Computed values

formula  space group  system  method  remark  result  experiment
tetragonal ScAgS2  No. 113  -  SCAN  doubtful: it includes the strain energy of another functional's geometry  ΔE_f -1.42 eV/atom  -
L12 LaPb3  No. 221  -  LDA  -  calculated band gap E_g 0.00 eV  band gap 0 eV (Cu3Au type, a metal, no gap)
orthorhombic Mg3Se2Te  No. 44  -  WC  -  polycrystalline transverse sound velocity 1.994 km/s; Debye temperature from elastic constants 218.0 K  -
orthorhombic Zr2TaRu6In3  No. 65  -  r2SCAN+SOC  -  ΔE_f -0.44 eV/atom  -
monoclinic Ca2SiF8  No. 12  -  PBEsol+D3  without LO-TO splitting  top zone-centre optical mode 827 1/cm  -
rhombohedral GaAlN2  No. 166  at 4.5 GPa  GGA-PBEsol  doubtful  isotropic average of the lattice thermal conductivity tensor at 300 K 21.98 W/(m·K); κ_lat ⊥ c at 300 K 22.20 W/(m·K); c-axis phonon thermal conductivity κ_ph at T = 300 K 21.54 W/(m·K); average κ_L at 300 K (isotopically pure) 22.16 W/(m·K)  -
orthorhombic Ta2VB4  No. 71  -  HSE  -  ΔE_f -0.84 eV/atom  -
monoclinic Fe2CoPd3  No. 10  -  GGA-PBEsol  -  magnetic moment per atom 1.47 μ_B/atom  -
trigonal AlBPSb  No. 156  +1% biaxial strain in the (0001) plane  HSE  -  calculated direct gap E_g,dir 1.676 eV  -
tetragonal CsAgCl2  -  -  DSH+SOC  -  calculated direct gap E_g,dir 6.075 eV  -
ZnGa2Se4  P-42m  -  GGA-PBEsol  without LO-TO splitting  top zone-centre optical mode 268 1/cm  ZnGa2Se4 (alloy, I-42m): highest zone-centre phonon 260.4 cm⁻¹ (room-temperature Raman)
tetragonal MgB2GeN4  No. 121  +2.4% uniaxial strain along [100], other dimensions held  HSE  -  calculated band gap E_g 4.35 eV  -
orthorhombic PdAuIn2  No. 71  -  PET-OMat-S (machine-learned potential)  -  ω_max(Γ) of the simulation cell 138.8 1/cm  -
triclinic MgCdSeS  No. 1  -  GGA-PBEsol  -  bulk modulus 51 GPa  -
tetragonal CuAl2Se4  No. 121  -  PET-OMAD-S (machine-learned potential)  -  bulk modulus 41 GPa  -
Pb2CdSnTe4  R3m  +2% uniaxial strain along [0001]  GGA-PBEsol  without LO-TO splitting  top zone-centre optical mode 129 1/cm  -
orthorhombic TiHfWC3  No. 44  -  r2SCAN+SOC  -  average volume per atom 10.9 Å³/atom  -
tetragonal CaHN  No. 107  -  GGA-PBEsol  -  average volume per atom 11.5 Å³/atom  -
trigonal Cr6S  No. 162  -  GGA-PBEsol  -  near-Fermi-level density of states (DOS, window half-width ≈ 0.2 eV) 0.980 states/eV per atom; G_VRH 63.69 GPa; polycrystalline Young's modulus (Hill) 174.0 GPa; C11 321.7 GPa; C12 195.3 GPa; C13 176.2 GPa  -
Nb4Mn  I4/m  +2% biaxial strain in the (001) plane  r²SCAN  -  strain along the (001) plane normal -1.945 %  -
ZnAlInTiO6  R3  -  GGA-PBEsol  -  total (electronic + ionic) dielectric constant 21.1  -
cubic ScRhNiIn  No. 216  -  LAK  -  near-Fermi-level density of states (DOS, window half-width ≈ 0.2 eV) 0.786 states/eV per atom; average Fermi velocity 3.934 10⁵ m/s  -
monoclinic Rb2CuAgZn2Se4  No. 12  -  HSE  -  ΔE_f -0.84 eV/atom  -
cubic Ca3MgTe4  No. 215  -  r²SCAN  -  average volume per atom 41.6 Å³/atom  -
Heusler YPd2In  -  -  BLYP  -  near-Fermi-level density of states (DOS, window half-width ≈ 0.2 eV) 0.553 states/eV per atom; average Fermi velocity 6.573 10⁵ m/s  -
trigonal MgZn2Sb2  No. 164  -  HLE17  -  calculated band gap E_g 0.00 eV  -
rhombohedral Ba3Lu4O9  No. 155  -  MS1  -  calculated band gap E_g 3.63 eV  Ba3Lu4O9 (R3): band gap 5.64 eV (powder, diffuse reflectance)
tetragonal lanthanum tantalate (LaTaO4)  No. 88  -  r²SCAN  -  lowest zone-center optical phonon frequency (negative if imaginary) 65.93 1/cm  -
rhombohedral Sn5S4Te  No. 166  -  HSE  -  ΔE_f -0.32 eV/atom  -
tetragonal Ba2IrO4  No. 139  -0.5% uniaxial strain along [110]  HSE  -  average volume per atom 15.1 Å³/atom  -
tetragonal Al4P2AsSb  No. 82  -  PET-OMat-S (machine-learned potential)  -  bulk modulus 69 GPa  -
monoclinic Cs2RbKF4  No. 10  -  r²SCAN  -  orientationally averaged electronic relative permittivity ε_r,∞ 2.161; n_∞ (orientational average) 1.470  -